DFT results

Crystal; Symmetry; System; Theory; Remark; Result; measured
In3P2As; Pmm2; +2% biaxial strain in the (001) plane; r2SCAN; -; atomic volume 27 Å3/atom; -
WMoTe4; -; atomically thin sheet; PBEsol; -; theoretical direct gap E_g,dir 1.208 eV; -
BiSbSeTe2; P1; -; r²SCAN+D3(BJ); -; theoretical direct gap E_g,dir 0.411 eV; -
LiCO2; #14; -; r2SCAN; -; "calculated density 2.289 g/cm³; mean nearest-neighbour (NN) spacing 1.444 angstrom; unit-cell parameter a 3.186 angstrom; unit-cell edge length b 4.793 angstrom; lattice constant c 9.718 angstrom; conventional unit-cell parameter β 95.15 deg"; a = 3.4 Å (diffraction, on the paper's own axes)
MgSn2O3; #156; -; PBEsol; -; heat of formation -1.5 eV atom⁻¹; -
TaWS2Se2; P3m1; +3% biaxial strain in the (0001) plane, other dimensions held; WC; -; density of electronic states g(E) within roughly 0.2 eV on either side of the Fermi level 0.434 states/eV per atom; -
beta-WB; Cmcm; +1.5% uniaxial strain along [001]; PBE; -; atomic volume 11 Å3/atom; unstrained WB (I41/amd): volume = 10.27 Å³/atom (diffraction)
R8 germanium; -; biaxially strained by +2.4% in the (0001) plane; Tersoff (force field); doubtful: it relaxed to a cell whose proportions differ from the given one's by over 8%; atomic volume 21 Å3/atom; unstrained Ge (Fd-3m): volume = 22.64 Å³/atom (298 K, diffraction)